First-principles data

Task: estimate the r2SCAN+rVV10 result for ZnSnSe3 (P2221).
Answer: D_calc 5.22 g cm⁻³ and cohesion energy 3.21 eV/atom

Q: What does r2SCAN with the coupling to phonons give for RaHg (Cmcm)?
A: The Sommerfeld constant γ from r2SCAN is 5.27 mJ/(mol K²).

Task: estimate the DFT-r2SCAN result for SrFe2O4 (P21/c).
Answer: D_calc 4.45 g cm⁻³, energy above the lowest-energy combination of other phases 21 meV atom⁻¹ and cohesion energy 5.36 eV/atom

Q: What does Boltzmann equation in r2SCAN+U give for orthorhombic CuO2Pt (Pmna) (temperature: 300) (remark: without scattering by spins)?
A: The r2SCAN+U direction-averaged lattice thermal conductivity κ_L at 300 K is 51.4 W/(m·K), the κ_lat along the lowest-conductivity axis (T = 300 K, BTE, r²SCAN+U) is 41.90 W/(m·K) and the r2SCAN+U Boltzmann-transport phonon thermal conductivity anisotropy factor (highest/lowest direction) at T = 300 K is 1.36.

Q: What does DFT-r2SCAN give for Ni4Ta2O9 (P-3c1)?
A: The D_calc is 7.82 g cm⁻³, the energy above the lowest-energy combination of other phases is 19 meV atom⁻¹ and the cohesion energy is 6.05 eV/atom.

Q: What does r2SCAN+rVV10 give for monoclinic Ag2GeHgSSe3(11-1) (Cm) (remark: perhaps lowered by a distortion)?
A: The surface energy per unit area is 0.41 J/m^2.

Q: What does DFT-r2SCAN give for tetragonal Ag2BGaTe4 (I-4)?
A: The magnetization M is 0.00 μ_B/atom.

Task: estimate the r2SCAN+rVV10 result for hexagonal AsSc2Te (P63/mmc).
Answer: charge-current spin polarization P_j (majority spin positive) 0.00 %, root mean square Fermi velocity 4.22 10⁵ m/s, smallest principal value of the plasma frequency tensor 1.12 eV, ρλ figure of merit 19.6 10⁻¹⁶ Ω m², ρλ along the best axis 13.7 10⁻¹⁶ Ω m² and ρλ figure of merit along the least favorable axis 140.2 10⁻¹⁶ Ω m²

Task: estimate the Boltzmann equation in PET-MAD, on a structure that the potential relaxed and DFT didn't result for Cu2GaAlO4 (R-3m) (temperature: 300).
Answer: fractional contribution of the wave-like channel to κ_ph at T = 300 K from the BTE using a machine-learning potential (MLP) 1.05 %, 4-phonon scattering normalised by total scattering for heat-transporting modes at 300 K (phonon Boltzmann equation, MLFF) 14.0 %, phonon MFP at 50% of cumulative κ_L at 300 K from the Boltzmann transport equation with an MLIP 85.3 nm, phonon thermal conductivity along a at 300 K from the BTE with MLIP force constants 27.03 W/(m·K), phononic thermal conductivity κ_ph parallel to the crystallographic b axis at 300 K from the BTE with a machine learning potential (MLP) 27.03 W/(m·K) and phonon thermal conductivity along the c axis at 300 K from the BTE with an ML potential 40.45 W/(m·K)

Task: estimate the r2SCAN+U result for monoclinic O11SrTa2V2 (Cc).
Answer: heat of formation -2.94 eV/atom

Task: estimate the DFT-r2SCAN result for wurtzite AgBr.
Answer: D_calc 5.12 g cm⁻³ and cohesion energy 2.53 eV/atom
In experiments on AgBr (Fm-3m), the cohesive energy is 477 kJ/mol (heats of formation). In experiments on AgBr (face centered cubic, Fm-3m), the density is 6.47 g/cm³.

Task: estimate the G0W0 from r2SCAN result for tetragonal Al3Cu2Ga (P-4m2).
Answer: hot-electron lifetime at 2 eV (G0W0) 16.3 fs, single-shot GW inelastic MFP of excited electrons at 2 eV 16.6 nm, single-shot GW inelastic MFP of excited electrons at 5 eV 3.5 nm, quasihole lifetime at 2 eV from one-shot GW 9.0 fs and inelastic scattering length of holes at 2 eV in the G0W0 approximation 8.1 nm

Q: What does DFT-r2SCAN give for monoclinic BCa2ClO3 (P21/c)?
A: The D_calc is 2.78 g cm⁻³, the energy above the lowest-energy combination of other phases is -24 meV atom⁻¹ and the cohesion energy is 5.97 eV/atom.

Q: What does phonons at Γ and the response to a field (r2SCAN+U) give for CsCu3O2 (P-3m1) (temperature: 600, bands: hse06, carriers: holes, doping: 19)?
A: The static dielectric constant used in AMSET is 7.7 and the effective polar phonon energy is 11 meV.

Q: What does DFT (LDA) give for BaCaN4 (C2/m)?
A: The average volume per atom is 14.3 Å^3/atom.

Task: estimate the DFT-r2SCAN result for monoclinic As11Si15 (P2/m).
Answer: heat of formation -0.08 eV/atom

Task: estimate the DFT-r2SCAN result for beta′-MoO3.
Answer: heat of formation -2.07 eV/atom
When MoO3 (molybdite, Pnma) is measured, the formation enthalpy is -745.2 kJ/mol (298 K).

Task: estimate the r2SCAN+rVV10 result for orthorhombic Mg5Pd5Sb (Pmm2).
Answer: bulk modulus B_0 98 GPa

Task: estimate the DFT-r2SCAN result for hexagonal B6NbTi2 (P6/mmm) (spin-orbit: if heavy).
Answer: electrical resistivity of a square nanowire 8 nm wide at 300 K (r2SCAN, with any SOC correction) 17.4 μΩ·cm

Task: estimate the DFT-r2SCAN result for orthorhombic ClFGe (Pnma).
Answer: heat of formation -1.53 eV/atom

Task: estimate the DFT-PBEsol result for orthorhombic RhScSi (Pnma).
Answer: D_calc 6.24 g cm⁻³, energy above the lowest-energy combination of other phases -74 meV atom⁻¹ and electronic density of states at the Fermi level N(E_F) 0.39 per eV per atom

Q: What does DFT-HSE06 give for monoclinic Cd4MgO5 (C2/m)?
A: The calculated bandgap energy is 1.49 eV.

Task: estimate the DFT-r2SCAN result for HgF2 (P42/mnm).
Answer: D_calc 7.91 g cm⁻³, energy above the lowest-energy combination of other phases 50 meV atom⁻¹ and cohesion energy 2.30 eV/atom
Experimentally, HgF2 (Fm-3m) has a cohesive energy of 2.25 eV per atom (heats of formation).

Task: estimate the Boltzmann equation in PET-MAD, on a structure that the potential relaxed and DFT didn't result for tetragonal O4VY (I41/amd) (temperature: 300).
Answer: fractional contribution of the wave-like channel to κ_ph at T = 300 K from the BTE using a machine-learning potential (MLP) 4.36 %, 4-phonon scattering normalised by total scattering for heat-transporting modes at 300 K (phonon Boltzmann equation, MLFF) 9.3 %, phonon MFP at 50% of cumulative κ_L at 300 K from the Boltzmann transport equation with an MLIP 22.3 nm, phonon thermal conductivity along a at 300 K from the BTE with MLIP force constants 7.35 W/(m·K), phononic thermal conductivity κ_ph parallel to the crystallographic b axis at 300 K from the BTE with a machine learning potential (MLP) 7.35 W/(m·K) and phonon thermal conductivity along the c axis at 300 K from the BTE with an ML potential 12.93 W/(m·K)
In the lab, it shows a thermal conductivity of 8.9 W/(m K) (in the basal plane, 295 K, quasi-one-dimensional flash method) and a thermal conductivity of 12.1 W/(m K) (along c, 295 K, quasi-one-dimensional flash method).

Task: estimate the DFT-r2SCAN result for orthorhombic Al2Ga2Ru4Si3 (Pcca).
Answer: magnetization M 0.00 μ_B/atom

Q: What does perturbation theory (r2SCAN) give for KTlIn2TeSe3 (P21) (temperature: 600, bands: hse06, carriers: electrons, doping: 19)?
A: The ε_∞ (AMSET input) is 7.4.

Q: What does MPB, on r2SCAN+rVV10 with the gap of HSE06 give for Lu2ZrS5 (C2/c)?
A: The lower wavelength bound of a waveguide's anomalous-dispersion regime is 809 nm.

Task: estimate the r2SCAN+rVV10 result for monoclinic HfNOSe2Ta (P21).
Answer: D_calc 9.68 g cm⁻³, energy above the lowest-energy combination of other phases 139 meV atom⁻¹ and cohesion energy 6.47 eV/atom

Q: What does r2SCAN, from the optical spectrum give for orthorhombic CaIn2Ni (Cmcm)?
A: The Drude plasma energy ħω_p is 4.64 eV.

Q: What does DFT-r2SCAN give for rhombohedral OPbRa3(01-12) (R-3)?
A: The surface energy per unit area is 0.08 J/m^2.

Task: estimate the r2SCAN+U result for the (110) surface of MgVO2 (P4/mmm).
Answer: ionization energy 2.04 eV

Task: estimate the r2SCAN+rVV10 result for orthorhombic InS.
Answer: calculated bandgap energy 1.41 eV
In the lab, it shows a band gap of 2.07 eV (β, orthorhombic, indirect).